DFT results

| Compound | Space group | Case | Method | Remark | Result | expt. |
|---|---|---|---|---|---|---|
| hexagonal MnCuGa | P6$_3$/mmc | +1.6% biaxial strain parallel to (11-20) | r²SCAN | without LO-TO splitting | highest optical phonon frequency at Γ 260 1/cm | - |
| Li3SO4F | P-43m | - | MS-B86bl | doubtful | hole conductivity effective mass (directional harmonic mean) 6.089 mₑ | - |
| rhombohedral Pb$_4$CdSTe$_4$ | R-3m | +3% axial strain along [1-100] at fixed cross-section | HSE06 | without LO-TO splitting | highest optical phonon frequency at Γ 185 1/cm | - |
| trigonal Pd$_2$CuSn$_2$ | P-3m1 | - | r²SCAN+SOC | - | volume per atom 18.4 Å3/atom | - |
| hexagonal TaZrCN | P6$_3$mc | fixed TaNbCN cell | WC | - | DOS within ~0.2 eV of E$_F$ 0.245 states/eV per atom | - |
| emplectite CuBiS$_2$ | - | -2.4% axial strain along [001] at fixed cross-section | GGA-PBEsol | - | strain energy per atom 3.844 meV atom⁻¹; stress along the uniaxial loading direction (positive for tension) -2.505 GPa | - |
| cubic Mo$_6$CoCu | Pm-3 | - | MACE-MPA-0 (machine-learned potential) | - | Voigt–Reuss–Hill shear modulus 90.90 GPa; VRH-averaged elastic modulus E 244.5 GPa; stiffness matrix element C11 439.2 GPa; stiffness matrix element C12 174.6 GPa; stiffness matrix element C44 70.42 GPa; ν$_H$ 0.345 | - |
| monoclinic PbCd$_3$Se$_2$S$_2$ | C2 | - | GGA-PBEsol | - | frequency of the lowest Γ-point optical mode (negative values denote imaginary frequencies) 32.82 1/cm; average ε$_∞$ 7.221; n$_∞$ (orientational average) 2.687 | - |
| cubic BaCuIn$_3$ | Pm-3m | - | SevenNet-0 (machine-learned potential) | - | enthalpy of formation -0.21 eV/atom | - |
| TiMoC2 | R3m | - | r²SCAN+SOC | - | volume per atom 10.3 Å3/atom | - |
| monoclinic CdHgZn$_2$S$_4$ | Cm | - | GGA-PBEsol | doubtful | average ε$_∞$ 7.028; n$_∞$ (orientational average) 2.651 | - |
| tetragonal Li$_2$O | P4$_2$/mnm | - | PET-MAD-S 1.6 (machine-learned potential) | - | frequency of the lowest Γ-point optical mode (negative values denote imaginary frequencies) 179.4 1/cm | - |
| cubic K$_2$PdH$_6$ | Fm-3m | - | HSE06 | - | calculated minimum vertical band gap 4.534 eV | - |
| rhombohedral SrCaBi$_2$O$_6$ | R3 | -1.5% biaxial strain parallel to (10-10) | revPBE0 | - | calculated minimum vertical band gap 4.438 eV; strain energy per atom 2.819 meV atom⁻¹; avg. in-plane stress (+ = tension) -1.974 GPa | - |
| trigonal Hf$_2$SnS$_6$ | P-3m1 | pressure: 1 GPa | PET-MAD-S 1.6+D3(BJ) (machine-learned potential) | - | volume per atom 21.9 Å3/atom | - |
| Zr2CoSi2 | C2/m | +1.6% uniaxial strain along [010] | r²SCAN | - | volume per atom 16.0 Å3/atom | - |
| L12 TaCo3 | Pm-3m | +1.5% biaxial strain in the (001) plane | PBEsol+DMFT | - | largest long-lived d-shell local moment in the paramagnetic state 0.267 Bohr magnetons; largest equal-time local magnetic moment of any d shell 1.452 Bohr magnetons; quasiparticle mass enhancement 1.506 | - |
| La2NiPd3As4 | C222 | - | HISS+SOC | - | calculated electronic band gap 0.00 eV | - |
| BaAgZnAl2 | Imm2 | - | r²SCAN | - | volume per atom 23.3 Å3/atom | - |
| hexagonal InGaAlP$_3$ | P6$_3$mc | - | r²SCAN | - | calculated electronic band gap 1.41 eV | - |
| rhombohedral NaB$_2$NbO$_6$ | R-3 | - | r²SCAN | - | calculated density 3.545 g/cm^3; average nearest-neighbor distance 1.543 Å; cell length a 4.907 Å; c-axis lattice parameter 15.73 Å; average distance from the Na site to its 6 nearest neighbors 2.475 Å | - |
| orthorhombic CrNi$_5$ | Cmmm | fixed WNi$_5$ cell | GGA-PBEsol | without LO-TO splitting | highest optical phonon frequency at Γ 257 1/cm | - |
| tetragonal CO$_2$ | P4$_2$/mnm | pressure: 4 GPa | LDA | without LO-TO splitting | highest optical phonon frequency at Γ 2395 1/cm | CO2 (alpha-CO2 (cubic), Pa-3): highest zone-centre phonon = 2344 cm⁻¹ (film, 65 K, infrared transmission spectroscopy) |
| orthorhombic Hg$_3$STe$_2$ | Imm2 | - | PBEsol+D3(BJ) | - | enthalpy of formation -0.11 eV/atom | - |